Calculated properties

[vdW-DF-cx] CoCu in P3m1, no. 156, nickel-on-copper substitution (Ni_Cu) (site 4 of 4), 6.25% Ni substitution: electronic DOS in a window of about ±0.4 eV centered on the Fermi energy = 0.787 states/eV per atom, spin polarisation of the electronic states near the Fermi level = -50.09 %, M_tot per cell = 25.26 Bohr magnetons, maximum site-projected spin moment = 1.603 Bohr magnetons
[HSE06 hybrid DFT] Ir8Co in I4/mmm: computed E_gap = 0.0 eV
[r2SCAN meta-GGA] Ag3AuS2 in Ibam (remark: doubtful: it relaxed to a cell whose proportions differ from the given one's by over 8%): conduction-band effective mass = 0.26 mₑ
[r2SCAN+rVV10] Mg2NiAl3 in P63/mmc, neutral Mg vacancy, 36-atom cell: electronic DOS in a window of about ±0.4 eV centered on the Fermi energy = 0.312 states/eV per atom
[HSE06 hybrid DFT] CdO8Sn2Zn3 in R-3m, no. 166, neutral zinc-on-tin antisite defect (Zn_Sn), supercell of 28 atoms (remark: doubtful): computed maximum bandgap in the neighbourhood of the Fermi energy = 0.937 eV
[r2SCAN meta-GGA] CoV7 in I4/mmm, no. 139, (100) surface, 8.2 Å slab: electronic DOS in a window of about ±0.2 eV centered on the Fermi energy = 1.076 states/eV per atom
[MACE-MPA-0 (machine-learned potential)] Lu4S4Te3 in C2/m, no. 12: formation enthalpy = -1.7 eV per atom
[r2SCAN meta-GGA] BCuSSe in I2_12_12_1, no. 24: computed E_gap = 1.8 eV
[r2SCAN meta-GGA] 2H-AgAlO2, vanadium-on-silver substitution, 1 in every 8 substituted (remark: doubtful): maximum site-projected spin moment = 2.349 Bohr magnetons
[r2SCAN+D3(BJ)] γ-H4IN: elastic tensor component C44 = 7.38 GPa, polycrystalline Poisson's ratio ν (Hill average) = 0.244
[HSE06+D3(BJ)] Se6TeTi2 in C2/m, no. 12: computed E_gap = 0.5 eV
[HSE12s] AgCdInSe3 in Cm, no. 8, (010) surface, 10.7 Å slab: electron affinity = 4.3 eV
[r2SCAN meta-GGA] L12 FePd3 in Pm-3m, no. 221, beryllium-on-palladium substitution (Be_Pd), 1 in every 24 substituted: electronic DOS in a window of about ±0.4 eV centered on the Fermi energy = 0.696 states/eV per atom, spin polarisation of the electronic states near the Fermi level = -46.54 %, M_tot per cell = 34.78 Bohr magnetons, maximum site-projected spin moment = 3.602 Bohr magnetons
[PBEsol+D3] Br2CdFK in P2_1/m, no. 11 (remark: doubtful: it includes the strain energy of another functional's geometry): formation enthalpy = -1.9 eV per atom
[r2SCAN+rVV10] Hf2SSe7Zr2 in P3m1, no. 156, neutral selenium-site vacancy (V_Se) (site 5 of 7), supercell of 48 atoms (remark: doubtful: the moment doesn't fit the electron count, so bands are partly filled on this k-mesh): M_tot per cell = 1.132 Bohr magnetons, maximum site-projected spin moment = 0.133 Bohr magnetons
[DFT-LDA] As2Ge2Te5 in P-3m1, no. 164, antimony-on-arsenic substitution (Sb_As), 1 in every 8 substituted (remark: doubtful: it includes the strain energy of another functional's geometry): substitutional energy = -0.1 eV
[r2SCAN meta-GGA] F6KPt in R-3, no. 148: unit-cell edge length a = 7.344 angstrom, length of lattice vector c = 7.255 angstrom, D_calc = 5.119 g/cm^3, avg. NN distance r_NN = 2.021 angstrom, smallest interatomic separation = 1.909 angstrom; vs experiment: a = 7.41 Å (single crystal, 100 K, single-crystal X-ray diffraction)
[MACE-MPA-0 (machine-learned potential)] NTi2 in P-31m, no. 162: Voigt–Reuss–Hill shear modulus = 106.4 GPa, Hill-averaged Young's modulus = 270.1 GPa, elastic tensor component C11 = 348.4 GPa, elastic tensor component C12 = 115.7 GPa, elastic tensor component C13 = 113.6 GPa, elastic tensor component C33 = 370.0 GPa
[HSE06 hybrid DFT] triclinic Bi2Rh: computed E_gap = 0.0 eV; vs experiment: Bi2Rh (phase not stated): band gap = 0 eV (a metal, no gap)
[TASK] Al2As6Ga3In in Pm, no. 6: computed maximum bandgap in the neighbourhood of the Fermi energy = 1.492 eV, computed energy gap between occupied and unoccupied states = 1.492 eV
[PET-OMAD-S+D3(BJ) (machine-learned potential)] Rb2SbScTe4 in P2/m, no. 10: Voigt–Reuss–Hill shear modulus = 20.50 GPa, Hill-averaged Young's modulus = 51.40 GPa, ω_max(Γ) of the simulation cell = 216.5 1/cm, polycrystalline Poisson's ratio ν (Hill average) = 0.254, aggregate compressional wave velocity V_P = 3.400 km/s, v_t (polycrystal) = 1.954 km/s
[DFT (PBEsol)] As2Ni2Yb in Fmmm, no. 69 (remark: doubtful: it relaxed to a cell whose proportions differ from the given one's by over 8%): B_0 = 114 GPa
[r2SCAN meta-GGA] MgO3V in Cmcm, no. 63: maximum site-projected spin moment = 1.025 Bohr magnetons
[HSE06 hybrid DFT] Al, tantalum at a substitutional site (Ta_Al), 3.7% Ta substitution: electronic DOS in a window of about ±0.4 eV centered on the Fermi energy = 0.376 states/eV per atom